We ran DFT (PBEsol) on vacancy-ordered double perovskite cesium hexachloroplumbate(IV) and found that its Hill-averaged shear modulus GH is 5.87 GPa, its Hill-averaged Young's modulus is 14.94 GPa, its second-order elastic constant C11 is 16.70 GPa, its second-order elastic constant C12 is 8.13 GPa and its second-order elastic constant C44 is 7.24 GPa.
We ran DFT (PBEsol) on marcasite-type iron diselenide (-1% uniaxial deformation along [001]) and found that its cell length a is 4.744 Å, its cell parameter along the b axis is 5.699 Å, its c lattice constant is 3.513 Å, its ρ_calc is 7.474 g/cm^3, its mean nearest-neighbor separation is 2.331 Å and its shortest Se–neighbor distance in the first coordination shell is 2.331 Å. Experiment gives FeSe2 (Pnnm) a = 4.788, b = 5.778, c = 3.582 Å (198 K, diffraction, on the paper's own axes). Experiment gives unstrained FeSe2 (ferroselite, Pnnm) a density of 7.134 g/cm³ (298 K, X-ray cell volume).
When HfSc3N4 (Pm-3m) is calculated with PET-OMAD-S (machine-learned potential), the transverse elastic wave velocity in the polycrystal is 5.069 km s⁻¹ and the Debye temperature from elastic constants is 743.8 K.
When MgO (Fm-3m) (-1.2% biaxial strain in the (001) plane) is calculated with PET-OMAD-S (machine-learned potential), the ΔE vs. the undeformed cell is 2.935 meV/atom and the average in-plane stress (σxx + σyy)/2 (tensile > 0) is -4.277 GPa.